Calculated properties

Co₃MnO₆ (R3, No. 146) by PBE -> heat of formation -1.17 eV/atom
Ti₆HCl₁₂ (R3̄, No. 148) by r2SCAN+rVV10 -> heat of formation -1.79 eV/atom
LiSi (I4₁/a, No. 88) by r2SCAN+rVV10 -> heat of formation -0.21 eV/atom; vs lab value: formation enthalpy -37 kJ/mol (at 298 K, from hydrogen sorption equilibria)
Cs2EuI4 (I4/mmm) by r2SCAN -> heat of formation -1.82 eV/atom
LiYTe₂ (Fm3̄m, No. 225) by PBE -> heat of formation -1.02 eV/atom
NaBrF₄ (I4/mcm, No. 140) by r2SCAN -> heat of formation -1.68 eV/atom
Lu3ScPt5 (P-62m) by PBE -> heat of formation -1.14 eV/atom
SrTcCoSi₂ (P4/nmm, No. 129) by r2SCAN -> heat of formation -0.42 eV/atom
CsMnVO4 (F-43m) by r2SCAN+U -> heat of formation -2.32 eV/atom
Na₂RhH₅ (Fmm2, No. 42) by r2SCAN -> heat of formation -0.21 eV/atom
PbFeU₆O₁₆ (Imm2, No. 44) by r2SCAN+U+rVV10 -> heat of formation -3.25 eV/atom
CsLiTe (P4/nmm, No. 129) by r2SCAN -> heat of formation -1.26 eV/atom
Cs₂CuBi (Cmcm, No. 63) by r2SCAN -> heat of formation -0.32 eV/atom
Pb2LuTaO6 (Fm-3m) by r2SCAN -> heat of formation -2.54 eV/atom
KPtTe₂ (C2/m, No. 12) by PBE -> heat of formation -0.61 eV/atom
YCu₂ (P6/mmm, No. 191) by PBE -> heat of formation -0.26 eV/atom
Ac₂Ge₂F (Cmcm, No. 63) by r2SCAN -> heat of formation -1.74 eV/atom
Pd3Ge (I-4) by r2SCAN -> heat of formation -0.42 eV/atom
RbMn₄AsS₃ (I4mm, No. 107) by r2SCAN+rVV10 -> heat of formation -0.94 eV/atom
SrMgGe₂O₆ (C2/c, No. 15) by HSE06 -> heat of formation -2.32 eV/atom
CuFe₂O₄ (P4₁22, No. 91) by r2SCAN -> heat of formation -1.39 eV/atom; vs lab value: CuFe2O4 (phase not stated): formation enthalpy -966.5 kJ/mol (298 K)
MoCrCo2B6 (Amm2), no spin by PBE -> heat of formation -0.37 eV/atom
CaPd₃Ga₂ (P6/mmm, No. 191) by r2SCAN -> heat of formation -0.81 eV/atom
Ti₃O₄ (P2₁/m, No. 11) by PBE -> heat of formation -2.77 eV/atom
rock-salt MnO (Fm-3m) by PBE0 -> heat of formation -1.91 eV/atom; vs lab value: formation enthalpy -385.22 kJ/mol (manganosite, 298 K, calorimetry)
ZnBe₂N₂ (P4₂/nmc, No. 137) by HSE06 -> heat of formation -0.75 eV/atom
Rb₂AgAuCl₆ (C2/m, No. 12) by r2SCAN+rVV10 -> heat of formation -1.32 eV/atom
CaNiN (P4₂/mmc, No. 131) by r2SCAN+rVV10 -> heat of formation -0.79 eV/atom
NaLi2As (Pnma) by r2SCAN+rVV10 -> heat of formation -0.71 eV/atom
Mg₄Pd₇As₆ (Im3̄m, No. 229) by PBE -> heat of formation -0.54 eV/atom
CaIn₄ (I4/mmm, No. 139) by r2SCAN -> heat of formation -0.29 eV/atom
V₂Co₃Si (P6₃/mmc, No. 194) by r2SCAN -> heat of formation -0.29 eV/atom